Calculated properties

r²SCAN run on Dy₂O₂(O₂) in C2/m, #12 finished: formation energy = -3.3 eV per atom
HSE06 run on CaLaGa₃OS₆ in P2₁, #4 finished: formation energy = -1.6 eV per atom
BEEF-vdW run on TiCoGa₄Al in P4/mmm, #123 finished: magnetic moment = 0.0 μB per atom
G0W0 from r2SCAN run on ordered Hg₀.₂Zn₀.₈Se₀.₂S₀.₈ in I-4, #82 finished: calculated band gap by G0W0 = 2.65 eV
HSE06 run on ordered Mg₀.₅Cd₀.₅O in R-3m, #166 finished: calculated band gap = 3.0 eV
r2SCAN+U+rVV10 run on theophrastite (nickelous hydroxide) finished: largest atomic moment = 1.72 μB, magnetisation = 0.00 T, lead of parallel spins over the best other order = -1 meV per magnetic atom; vs experiment: ordered moment = 2 μB (beta, brucite type, powder, for Ni, neutron diffraction)
r2SCAN+rVV10 run on rock-salt cadmium(II) telluride in Fm-3m, #225 finished: calculated band gap = 0.0 eV; vs experiment: CdTe (zincblende, F-43m): band gap = 1.43 eV (298 K)
r²SCAN run on Cu₆MnTiSb₆F₄₂ in R-3, #148 finished: formation energy = -2.3 eV per atom